Calculated properties

## Mn2Pt6B (space group Fm-3m), neutral Mn vacancy
r2SCAN results
change in total cell magnetization due to one vacancy: -4.8 Bohr magnetons

## cubic ZnBiBa2O6 (space group Fm-3m, cubic), neutral missing O atom, O-rich
r2SCAN results
ΔEf: -0.50 eV

## tetragonal Cu2La2SrO7 (space group I4/mmm, tetragonal)
HSE06 results
calculated energy band gap: 1.58 eV

## triclinic VAl31Te18S30 (space group P1, triclinic)
r2SCAN results
shear modulus G: 21 GPa
Young's modulus E: 52 GPa

## monoclinic Ru5Ni7La4Sr2 (space group C2/m, monoclinic)
r2SCAN results
shear modulus G: 30 GPa
Young's modulus E: 83 GPa

## trigonal Cu6Cs (space group P-3m1, trigonal)
r2SCAN+rVV10 results
ρ_calc: 5.15 g/cm3
ΔE vs. competing phases: 85 meV atom⁻¹
cohesion energy: 3.57 eV atom⁻¹
DOS(EF): 0.43 per eV per atom

## orthorhombic AlMgRb2Ge2 (100) (space group Pmma, orthorhombic)
r2SCAN results
remark: on (100), O next to Mg and Rb, H to Ge and Rb
adsorption energy ΔE_ads of H2O dissociated into neighboring fragments, calculated with r2SCAN: -1.61 eV

## CuZn2ScO4 (space group P-3m1)
r2SCAN results
αV/3 at 300 K (r2SCAN, full QHA): 4.2 ppm/°C
absolute ratio of negative- to positive-Grüneisen mode contributions to thermal expansion at 300 K, calculated with r²SCAN: 30 %

## orthorhombic Sm2Li2Ge3 (space group Cmcm, orthorhombic)
r2SCAN results
mean atomic volume: 19.9 Å³ per atom
experimental value: volume = 19.75 Å³/atom (200 K, diffraction)

## tetragonal Ga6PtLa (space group P4/mmm, tetragonal)
r2SCAN results
shear modulus G: 34 GPa
Young's modulus E: 92 GPa

## orthorhombic WMg3N4 (space group Pmn21, orthorhombic), Ga atom occupying a Mg lattice site
the study of a defect in HSE06 (on r2SCAN's structures) results
ionisation energy of the Ga donor (E_CBM − ED) from HSE06: 0.75 eV
HSE06 acceptor ionisation energy of the defect, measured from the top of the valence band: 4.50 eV
HSE06 depth of the defect's deepest level from the nearer band edge: 0.75 eV

## Mg3Be8Al6Ge2N16 (space group P-3m1)
HSE06 with spin-orbit coupling where it matters, at 300 K results
density of states effective mass for electrons mde with the HSE06 hybrid functional: 0.38 mₑ

## orthorhombic Au6Ba5 (space group Cmmm, orthorhombic)
r2SCAN results
mean atomic volume: 32.5 Å³ per atom

## orthorhombic Al2CaON2 (space group Cmc21, orthorhombic)
an estimate of Ce³⁺'s light (r2SCAN+U ΔSCF and a learned potential's force constants, scaled to measurement) results
estimated Ce³⁺ 5d–4f photoluminescence (PL) energy: 2.40 eV

## tetragonal NbCu6O8 (space group I422, tetragonal)
r2SCAN results
magnetic moment: 0.00 Bohr magnetons per atom

## tetragonal Co6Sc2B (space group I4/mmm, tetragonal)
r2SCAN results
ρ_calc: 7.08 g/cm3
ΔE vs. competing phases: 114 meV atom⁻¹
cohesion energy: 4.89 eV atom⁻¹
DOS(EF): 0.42 per eV per atom